First-principles data

When Sc2PI2 (#164) is calculated with LDA, the ρ is 5.00 g/cm^3 and the D(EF) is 0.31 per eV per atom.

When NO3Cl (#4) is calculated with vdW-DF3-opt2, the ρ is 1.99 g/cm^3.

When HgWO4 (#141) is calculated with HSE06, the net magnetization is 0.0 μB per atom.

When half-Heusler ZrRuSb (compare: mixture) is calculated with PBEsol against the same mixture, the ΔE vs. competing-phase mixture (PBEsol) is 89 meV/atom.

When CsAuP (#12) is calculated with r²SCAN+rVV10, the net magnetization is 0.0 μB per atom.

When aluminogermanate sodalite Na4Al3Ge3O12I is calculated with r2SCAN (remark: without LO-TO splitting), the highest optical phonon frequency at Γ is 965 cm^-1.

We ran r2SCAN on BaNiP (P-6m2) and found that its formation energy from the elements is -0.9 eV per atom.

When TlCrSn2Se6 (#63) is calculated with r²SCAN+rVV10, the computed direct band gap is 0.73 eV.

We ran r2SCAN on ScNi (#63) and found that its spin polarization of the current (negative for minority spin) is 0.0 %, its ħω_p (minimum over directions) is 3.11 eV, its maximum plasma frequency over all directions is 5.46 eV, its electron mean free path–resistivity product λρ_0 is 10.6 10⁻¹⁶ Ω m², its best-axis ρλ product is 7.9 10⁻¹⁶ Ω m² and its worst-axis ρλ product is 20.0 10⁻¹⁶ Ω m².

When YB2C2 (Pbam) (temperature: 1600) is calculated with PET-MAD, the average linear CTE (300–1600 K, MD with a universal MLIP) is 6.1 ×10⁻⁶ K⁻¹ and the axial CTE anisotropy α_max − α_min (300–1600 K, universal MLIP MD) is 3.9 ×10⁻⁶ K⁻¹.

We ran r2SCAN on LaMgNiIn3 (#63) and found that its spin polarization of the current (negative for minority spin) is 0.0 %, its ħω_p (minimum over directions) is 3.17 eV, its maximum plasma frequency over all directions is 5.33 eV, its electron mean free path–resistivity product λρ_0 is 20.1 10⁻¹⁶ Ω m², its best-axis ρλ product is 12.4 10⁻¹⁶ Ω m² and its worst-axis ρλ product is 34.4 10⁻¹⁶ Ω m².

We ran the Wannier-Mott model (on r²SCAN's masses and permittivity) on CsPb2F5 (#139) and found that its excitonic binding energy EB from the Mott–Wannier model is 0.401 eV and its exciton Bohr radius (Wannier-Mott model) is 5.6 angstrom.

When SnH2·NH3·H2O (#4) is calculated with r²SCAN+rVV10, the volume is 11 Å³/atom.

When ThPd2Si2 (#139) is calculated with r2SCAN, the r2SCAN electron-phonon resistivity at 300 K in the lowest-resistivity direction is 11.71 uOhm cm, the ratio of the largest to the smallest principal resistivity calculated with r2SCAN is 2.11, the electrical resistivity due to phonon scattering at 77 K, calculated with Ziman's formula and the r2SCAN functional is 3.11 uOhm cm, the phonon-limited (1/ρ)(dρ/dT) at T = 300 K from r2SCAN is 0.363 % per K, the r2SCAN Drude scattering time τ at 300 K is 11.1 fs and the Drude plasma frequency calculated with r2SCAN is 4.95 eV.

When Mg2Hg (#189) is calculated with PBEsol, the phonon-limited electrical resistivity at 300 K in the lowest-resistivity direction is 9.48 uOhm cm, the resistivity anisotropy ρ_max/ρ_min is 1.05, the phonon contribution to the electrical resistivity at 77 K (Ziman formula) is 1.86 uOhm cm, the relative temperature coefficient of the electron-phonon resistivity, d(ln ρ)/dT, at 300 K is 0.35 % per K, the Drude transport lifetime τtr at T = 300 K is 15.1 fs and the plasma frequency (PBEsol) is 5.75 eV.

When zircon-type PbThV2O8 (#119) is calculated with r2SCAN, the conduction-band effective mass is 1.58 m_e.

When ordered InSe0.5S0.5 (#51) is calculated with HSE06, the computed Eg is 0.5 eV.

We ran HSE06 on NaZnP (#62) and found that its formation energy from the elements is -0.5 eV per atom.

When ThPdAl (#189) is calculated with r2SCAN, the formation energy from the elements is -0.8 eV per atom.

We ran r2SCAN on LuInF6 (R-3) and found that its ρ is 4.88 g/cm^3, its formation energy ΔEcp relative to the most competing phases is 39 meV/atom and its crystal binding energy relative to isolated atoms is 5.06 eV per atom.

When CsPa2S6 (P4/mmm) is calculated with r²SCAN+rVV10, the optical transmission window width above the lowest-energy plasmon is 0.91 eV, the width of the energy window where the principal components of Re ε differ in sign is 0.00 eV, the chroma in the L*a*b* color space is 7, the CIE L* is 58, the redness (a*) is 2 and the color coordinate b* is 6.

We ran r2SCAN on ZrNb3C4 (#164) and found that its bulk modulus is 288 GPa, its shear modulus of elasticity is 170 GPa and its Young's modulus is 426 GPa.

When AlB2-type TbB2 is calculated with r2SCAN, the volume is 12 Å³/atom. As measured, it has a volume of 12.20 Å³/atom (diffraction).

We ran r2SCAN on NbGaGe (#63) and found that its r2SCAN electron-phonon resistivity at 300 K in the lowest-resistivity direction is 14.64 uOhm cm, its ratio of the largest to the smallest principal resistivity calculated with r2SCAN is 2.23, its electrical resistivity due to phonon scattering at 77 K, calculated with Ziman's formula and the r2SCAN functional is 2.89 uOhm cm, its phonon-limited (1/ρ)(dρ/dT) at T = 300 K from r2SCAN is 0.376 % per K, its r2SCAN Drude scattering time τ at 300 K is 22.9 fs and its Drude plasma frequency calculated with r2SCAN is 3.06 eV.